{"compound": "ZrScN2", "space_group": "P4/mmm, No. 123", "system": "superlattice period 1 + 1", "method": "r²SCAN", "electron-phonon resistivity at 300 K [μΩ-cm]": 11}
{"compound": "VB2", "space_group": "P6/mmm", "system": "on the lattice of TaB2", "method": "PBEsol", "Debye temperature from elastic wave velocities [K]": 906.5, "observed": "unstrained VB2 (P6/mmm): Debye temperature = 880 K"}
{"compound": "wurtzite CdS", "space_group": "P63mc", "method": "GW (G0W0@PBE)", "calculated direct gap E_g,dir [eV]": 2.040, "observed": "band gap = 2.45 eV (298 K)"}
{"compound": "In2AlP2As", "space_group": "I-4m2, No. 119", "method": "r²SCAN", "calculated direct gap E_g,dir [eV]": 1.367}
{"compound": "α-cristobalite silica", "system": "at a pressure of 6 GPa", "method": "HSE06@PBE", "calculated E_gap [eV]": 7.8, "observed": "SiO2 (hexagonal, P3121) at ambient pressure: band gap = 8.9 eV (direct)"}
{"compound": "scheelite-type NaO4Re", "system": "lattice parameters set to NaO4I values", "method": "PBEsol", "remark": "doubtful", "average distance from the Re site to its 4 nearest neighbors [Å]": 1.742}
{"compound": "half-Heusler titanium cobalt antimonide", "space_group": "F-43m, No. 216", "system": "(001) in-plane biaxial strain of +1.2%", "method": "PBEsol", "strain energy per atom [meV per atom]": 4.314, "⟨σ_∥⟩ (tension positive) [GPa]": 3.656}
{"compound": "zinc-blende ZnSe", "space_group": "F-43m", "method": "LDA", "cell volume per atom [Å^3/atom]": 22, "observed": "volume = 22.55 Å³/atom (diffraction)"}
{"compound": "hexagonal lanthanum oxysulfide", "system": "biaxially strained by +4.5% in the (0001) plane, cell otherwise fixed", "method": "PET-OMAD-S+D3(BJ) (machine-learned potential)", "strain energy per atom [meV per atom]": 46.69, "⟨σ_∥⟩ (tension positive) [GPa]": 7.370}
{"compound": "HfZr2N3", "space_group": "I4/mmm", "method": "PBEsol", "product of resistivity and electron mean free path in the ab plane [10⁻¹⁶ Ω m²]": 6.697, "ρλ product along [001] [10⁻¹⁶ Ω m²]": 9.601, "Poisson's ratio (Voigt–Reuss–Hill average)": 0.251, "longitudinal wave velocity of the polycrystalline aggregate [km s⁻¹]": 7.180, "speed of sound (shear waves, polycrystal) [km s⁻¹]": 4.143, "Debye temperature from elastic wave velocities [K]": 603.8}
{"compound": "rock salt barium sulfide", "space_group": "Fm-3m, No. 225", "method": "HSE06@PBE", "calculated direct gap E_g,dir [eV]": 3.147, "observed": "smallest direct gap = 3.94 eV (NaCl structure, 2 K, at X)"}
{"compound": "fcc copper", "system": "uniaxially strained by +1% along [111]", "method": "PBEsol", "electron-phonon resistivity at 300 K [μΩ-cm]": 2, "observed": "unstrained Cu (fcc, Fm-3m): resistivity = 1.69 μΩ cm"}
{"compound": "face-centered cubic iridium", "system": "(001) in-plane biaxial strain of +1.5%", "method": "PBE", "product of resistivity and electron mean free path in the ab plane [10⁻¹⁶ Ω m²]": 3.670, "ρλ product along [001] [10⁻¹⁶ Ω m²]": 3.917, "strain energy per atom [meV per atom]": 11.69, "⟨σ_∥⟩ (tension positive) [GPa]": 8.002}
{"compound": "RuIrGeV", "space_group": "P4mm, No. 99", "method": "r²SCAN", "density [g/cm³]": 12.62, "mean nearest-neighbor separation [Å]": 2.589, "lattice constant a [Å]": 2.858, "lattice parameter c [Å]": 6.711, "average distance from the V site to its 8 nearest neighbors [Å]": 2.673}
{"compound": "vacancy-ordered double perovskite cesium tellurium iodide", "system": "(001) in-plane biaxial strain of +2.4%", "method": "HSE06@PBE", "calculated E_gap [eV]": 1.7, "observed": "unstrained Cs2TeI6 (Fm-3m): optical gap = 1.52 eV (optical)"}
{"compound": "VRuSi", "space_group": "F-43m", "method": "rev-vdW-DF2", "cell volume per atom [Å^3/atom]": 16}
{"compound": "calcium fluoride", "space_group": "Fm-3m, No. 225", "system": "biaxially strained by -1.5% in the (001) plane, cell otherwise fixed", "method": "PBE", "m_h* (harmonic average over directions) [m₀]": 1.969, "strain energy per atom [meV per atom]": 3.993, "⟨σ_∥⟩ (tension positive) [GPa]": -3.112}
{"compound": "TiNbSiGe", "space_group": "Cmm2, No. 35", "method": "r²SCAN", "mean density of states in a window of roughly ±0.2 eV centred on E_F [states/eV per atom]": 0.433, "average Fermi velocity [10⁵ m/s]": 4.527, "Drude plasma energy ħω_p averaged over directions [eV]": 4.775, "directionally averaged resistivity–mean free path product [10⁻¹⁶ Ω m²]": 13.12}
{"compound": "brucite MgH2O2", "space_group": "P-3m1", "system": "+1% uniaxial strain along [11-20]", "method": "GW (G0W0@PBE)", "calculated direct gap E_g,dir [eV]": 7.400}
{"compound": "AlB2N2P", "space_group": "P3m1, No. 156", "method": "BLYP", "lowest ω_opt(Γ) (< 0 if imaginary) [cm-1]": 171.3}
{"compound": "periclase (magnesium oxide)", "system": "sheared by +1.5% between the [001] and [110] axes", "method": "r²SCAN", "m_h* (harmonic average over directions) [m₀]": 0.943, "strain energy per atom [meV per atom]": 1.028, "shear stress [GPa]": 2.381}
{"compound": "NiAgRh2", "space_group": "I4/mmm", "method": "PBEsol", "lowest ω_opt(Γ) (< 0 if imaginary) [cm-1]": 152.9}
{"compound": "thortveitite (scandium disilicate)", "space_group": "C2/m, No. 12", "method": "PBEsol", "lattice constant a [Å]": 6.486, "cell length b [Å]": 8.502, "lattice parameter c [Å]": 4.702, "density [g/cm³]": 3.387, "mean nearest-neighbor separation [Å]": 1.715, "angle β between the conventional lattice vectors a and c [°]": 102.6, "observed": "a = 6.503, b = 8.498, c = 4.682 Å (structure refinement, on the paper's own axes), density = 3.39 g/cm³"}
{"compound": "α-germanium telluride", "system": "biaxially strained by +2% in the (0001) plane, cell otherwise fixed", "method": "r²SCAN", "m_h* (harmonic average over directions) [m₀]": 0.244, "strain energy per atom [meV per atom]": 7.141, "⟨σ_∥⟩ (tension positive) [GPa]": 2.087, "observed": "GeTe (R3m): hole mass = 0.3 m_e (2e+20 carriers per cm³, density-of-states)"}
{"compound": "CsRbPdC2", "space_group": "P3m1, No. 156", "method": "PBEsol", "bulk modulus B [GPa]": 34}
{"compound": "Li3Sb", "space_group": "Fm-3m", "system": "+0.8% biaxial strain in the (001) plane", "method": "PBEsol+D3(BJ)", "m_h* (harmonic average over directions) [m₀]": 0.264, "strain energy per atom [meV per atom]": 0.433, "⟨σ_∥⟩ (tension positive) [GPa]": 0.505}
{"compound": "Cu3Au-type Pt3In", "system": "(001) in-plane biaxial strain of -1%", "method": "vdW-DF-C09", "calculated E_gap [eV]": 0.0, "observed": "unstrained Pt3In (Cu3Au type, Pm-3m): band gap = 0 eV (a metal, no gap)"}
{"compound": "hcp technetium", "method": "PBE", "mean density of states in a window of roughly ±0.2 eV centred on E_F [states/eV per atom]": 0.974, "average Fermi velocity [10⁵ m/s]": 5.192}
{"compound": "NbCu", "space_group": "P63/mmc, No. 194", "method": "r²SCAN", "remark": "doubtful", "mean density of states in a window of roughly ±0.2 eV centred on E_F [states/eV per atom]": 0.526}
{"compound": "rock salt strontium telluride", "space_group": "Fm-3m, No. 225", "system": "(111) in-plane biaxial strain of +1.2%", "method": "PBEsol", "cell volume per atom [Å^3/atom]": 36}
{"compound": "Na3LiCl4", "space_group": "Pm-3m", "method": "PBEsol", "cell volume per atom [Å^3/atom]": 21}
{"compound": "AsAlNP", "space_group": "Pmm2", "method": "rSCAN", "formation energy from the elements [eV per atom]": -0.2}